Simulation summary

According to DFT-PBEsol, monoclinic Cs2KIn2I5 (C2/m, monoclinic) has a heat of formation of -1.21 eV per atom. At the DFT-r2SCAN level, MgY3O (Pm-3m) shows a crystallographic density Dx of 4.511 g/cm3, an avg. NN distance rNN of 2.618 Å, a unit-cell edge length a of 4.835 Å and an avg. NN distance at the Y site (2 neighbors) of 2.417 Å. According to DFT-HSE06, monoclinic Cd2MgHg2ZnS6 (Cm, monoclinic) (-3% biaxial strain in the (001) plane, other dimensions held) has a calculated Eg of 1.97 eV. According to DFT-PBEsol, monoclinic Sr4S3O (C2/m, monoclinic) has a heat of formation of -2.17 eV per atom. At the DFT-PBEsol level, tetragonal TiNbAu (P4/nmm, tetragonal) (at 4 GPa) shows an average volume per atom of 16.4 A^3/atom. According to CAM-B3LYP, rhombohedral ordered Na0.5K0.5F (R-3m, rhombohedral) has a calculated minimum direct band gap of 11.29 eV. At the PBEsol+DMFT level, tetragonal FeBe3 (P4/mmm, tetragonal) (+0.8% uniaxial strain along [110]) (remark: not the ground state) shows a calculated Eg of 0.00 eV. According to DFT-HSE06, Pb2GeSn (P3m1) (-1.6% biaxial strain in the (0001) plane) has an average volume per atom of 34.2 A^3/atom. At the GFN1-xTB (tight binding) level, In2Al2NP3 (Pmm2) (+3% uniaxial strain along [010]) shows a strain energy of 4.920 meV/atom and a uniaxial stress (+ tensile, − compressive) of 2.436 GPa. According to DFT-r2SCAN, rhombohedral K3RbZnAs2 (R3m, rhombohedral) has a heat of formation of -0.58 eV per atom. At the SCAN level, hexagonal ZrNi2Sn (P6_3/mmc, hexagonal) shows a heat of formation of -0.60 eV per atom. According to AM05, cubic ZrMoV4 (F-43m, cubic) has an average volume per atom of 14.9 A^3/atom. At the PBEsol+SOC level, fluorite-type AuIn2 (-0.8% uniaxial strain along [111]) shows a density of states within about 0.2 eV of the Fermi energy of 0.343 states/eV per atom, a Fermi-surface average of vF of 10.94 10⁵ m/s, a strain energy of 0.238 meV/atom and a uniaxial stress (+ tensile, − compressive) of -0.488 GPa. According to DFT (LDA), rutile GeO2 (P42/mnm) has an εs of 13.3. In the lab, it shows a static permittivity of 14.5 (single crystal, in the basal plane, infrared reflectance). At the DFT-r2SCAN level, orthorhombic WVGeSi3 (Amm2, orthorhombic) shows an average volume per atom of 13.5 A^3/atom. According to TM, tetragonal NiRu (P4/mmm, tetragonal) (on the lattice of NiPt) has a magnetic moment per atom of 0.00 μ_B/atom. According to DFT-HSE06, PbCaO2 (Pnma) (at 8 GPa) has a calculated minimum direct band gap of 3.143 eV. At the HSE03 level, tetragonal Ti2Pt (I4/mmm, tetragonal) (remark: without LO-TO splitting) shows a maximum zone-center phonon frequency (no LO-TO splitting) of 343 cm^-1. According to HSE06+D3(BJ), trigonal HfSn3SSe7 (P3m1, trigonal) (-2.4% biaxial strain in the (0001) plane) has a calculated minimum direct band gap of 1.446 eV, a strain energy of 13.61 meV/atom and an average of the two in-plane principal stresses (tension taken as positive) of -3.932 GPa. According to DFT-HSE06, tetragonal Fe2PtPd (P4/mmm, tetragonal) has a wavenumber of the lowest-lying optical phonon at the Brillouin zone centre (negative if imaginary) of 125.8 cm^-1. According to r2SCAN+SOC, Hf2PbC MAX phase (+1.5% biaxial strain in the (0001) plane) has an average volume per atom of 18.2 A^3/atom. According to DFT-HSE06, tetragonal Ga3BP4 (P-4m2, tetragonal) has a unit-cell edge length a of 3.669 Å, a cell parameter along the c axis of 10.68 Å, a crystallographic density Dx of 3.971 g/cm3 and an avg. NN distance rNN of 2.244 Å. At the DFT-PBEsol level, tetragonal Cs2RbTlCl4 (I4/mmm, tetragonal) (+2% uniaxial strain along [001]) shows an average volume per atom of 37.9 A^3/atom. According to DFT-PBEsol, cubic Li3PTe4 (P-43m, cubic) has a K0 of 7 GPa.